First-principles data

[EAM (force field)] Ag₃Pt (space group Pm-3m, #221), +1.5% biaxial strain in the (001) plane: E_strain = 2.474 meV atom⁻¹, mean in-plane normal stress in the tension-positive convention = 1.572 GPa
[PET-MAD-S 1.6 (machine-learned potential)] cubic CaTiO3 (space group Pm-3m): cell volume per atom = 11 Å³ per atom [expt.: CaTiO3 (Pnma): volume 11.17 Å³/atom (298 K, diffraction)]
[DFT-PBE] TaVSe5 (space group I4mm): volumetric mass density = 3.923 g/cm^3, mean NN distance = 2.378 Å, lattice constant a = 6.669 Å, unit-cell parameter c = 11.93 Å, mean distance d_avg of the 2 nearest atoms from the Se site = 2.423 Å
[PET-OMAD-S (machine-learned potential)] HfO₇Sr₃Ti (space group I4mm, #107), -1.2% uniaxial strain along [100]: cell volume per atom = 14 Å³ per atom
[DFT (r2SCAN)] AuCoNbY (space group Amm2, #38), at 6 GPa: average DOS within approximately ±0.2 eV of the Fermi level = 0.459 states/eV per atom, average Fermi velocity = 3.825 10⁵ m/s
[DFT (r2SCAN)] Mo₃Ta (space group R-3m, #166): ΔE_f = -0.1 eV atom⁻¹
[MEAM (force field)] hcp Cu (space group P63/mmc), +3% biaxial strain in the (11-20) plane: cell volume per atom = 12 Å³ per atom [expt.: unstrained Cu (Fm-3m): volume 11.79 Å³/atom (293 K, diffraction)]
[DFT (LDA)] CSi₃Sn₂ (space group P3m1, #156): minimum optical phonon frequency ω_min at the Γ point (imaginary modes negative) = 56.55 cm^-1
[PET-OMat-S (machine-learned potential)] Li2ScTaRh4 (space group R-3m): B_0 = 141 GPa
[DFT-PBEsol] Mg₃SeTe₂ (space group Imm2, #44), +3% uniaxial strain along [100]: E_strain = 2.903 meV atom⁻¹, uniaxial stress (tension positive) = 1.000 GPa
[DFT-PBE] BaOSe (space group Cc, #9): calculated minimum vertical band gap = 1.604 eV
[LAK] PbH2 (space group P41212): m_e* = 0.46 m_e
[DFT-PBEsol] In4AlSb5 (space group Imm2), +3.38% shear strain between [100] and [001]: mean NN distance = 2.752 Å, shortest Al–neighbor distance in the first coordination shell = 2.674 Å, distance from Al to its farthest first-shell neighbor = 2.730 Å
[revPBE+D3(BJ)] Ga4AlP5 (space group Imm2): hole effective mass (harmonic mean over directions) = 0.238 m_e
[PET-OMat-S (machine-learned potential)] F₆TaZr (space group Fm-3m, #225): cell volume per atom = 19 Å³ per atom
[DFT-PBEsol] Cl₂NiO₈, nanosheet, -0.5% biaxial strain in its plane: E_vac − E_CBM = 6.3 eV
[DFT (r2SCAN)] ordered Hf₀.₅Ti₀.₅O₂ (space group P-42₁m, #113): calculated band gap = 2.6 eV [expt.: Hf0.5Ti0.5O2 (orthorhombic, Pbcn): optical gap 3.42 eV (film, annealed, indirect allowed transition, XPS Hf:Ti 0.38:0.62, optical absorption)]
[DFT-PBE] N₆Ti₅Zr (space group C2/m, #12), +1.2% uniaxial strain along [100]: average DOS within approximately ±0.4 eV of the Fermi level = 0.420 states/eV per atom, E_strain = 1.770 meV atom⁻¹, uniaxial stress (tension positive) = 4.709 GPa
[DFT-PBEsol] BiCo₄In (space group P-6m2, #187): cell volume per atom = 14 Å³ per atom
[DFT (LDA)] CsGa7 (space group R-3m): average DOS within approximately ±0.4 eV of the Fermi level = 0.191 states/eV per atom
[DFT-PBEsol] Ag₃AsO₄ (space group P-43n, #218): cell volume per atom = 14 Å³ per atom [expt.: volume 14.31 Å³/atom (diffraction)]
[DFT-PBE] Al₄AsPSb₂ (space group Pmm2, #25), at 8 GPa (remark: without LO-TO splitting): top zone-centre optical mode = 434 cm^-1
[hybrid DFT (HSE06)] O₂Zr (space group Pca2₁, #29): calculated band gap = 5.5 eV [expt.: O2Zr (P21/c): band gap 5.5 eV]
[RPBE] O₆Si₂Ti (space group C2, #5): calculated band gap = 4.1 eV
[AM05] C₂CuZn₇ (space group P4/mmm, #123): calculated band gap = 0.0 eV
[B3LYP] cubic Ag₂O (space group Pn-3m, #224), -0.8% biaxial strain in the (001) plane: calculated minimum vertical band gap = 1.559 eV [expt.: unstrained Ag2O (Pn-3m): band gap 1.46 eV]
[CHGNet 0.3.0 (machine-learned potential)] ordered In₁.₅Ga₀.₅O₃ (space group R3, #146): cell volume per atom = 12 Å³ per atom
[DFT-PBEsol] HfO₆Sr₂Ti (space group Amm2, #38), +2% biaxial strain in the (001) plane: lattice constant a = 8.079 Å, unit-cell edge length b = 5.809 Å, unit-cell parameter c = 5.653 Å, volumetric mass density = 6.229 g/cm^3, mean NN distance = 2.085 Å, shortest Ti–neighbor distance in the first coordination shell = 1.869 Å
[EAM (force field)] L10 FeNi, -1.6% uniaxial strain along [001]: E_strain = 0.592 meV atom⁻¹, uniaxial stress (tension positive) = -0.939 GPa
[PW91] V (space group Im-3m): cell volume per atom = 13 Å³ per atom [expt.: volume 13.83 Å³/atom (diffraction)]
[DFT-PBE] orthorhombic MgSiN2 (space group Pna21): calculated band gap = 4.0 eV [expt.: band gap 5.6 eV (wurtzite-type superstructure, orthorhombic, powder, X-ray absorption and emission spectroscopy)]
[PET-OMat-S (machine-learned potential)] AlGa₂InP₄ (space group Pm, #6): ΔE_f = -0.4 eV atom⁻¹